DFT results

ordered YAl0.5Ga0.5N2 (P3m1), superlattice period 1 + 1 | PBEsol | ΔEf: -1.1 eV atom⁻¹
CrB-type NiB | MACE-MPA-0 (machine-learned potential) | ΔEf: -0.3 eV atom⁻¹; vs experiment: formation enthalpy -46 kJ/mol (quoted from thermochemical reference data)
FeMoCo3Pt3 (Pmm2), 2 + 2 superlattice | PBE | ΔEf: -0.1 eV atom⁻¹
Cs2LiBi (Cmcm) | PBE+D3 (remark: doubtful: it includes the strain energy of another functional's geometry) | ΔEf: -0.4 eV atom⁻¹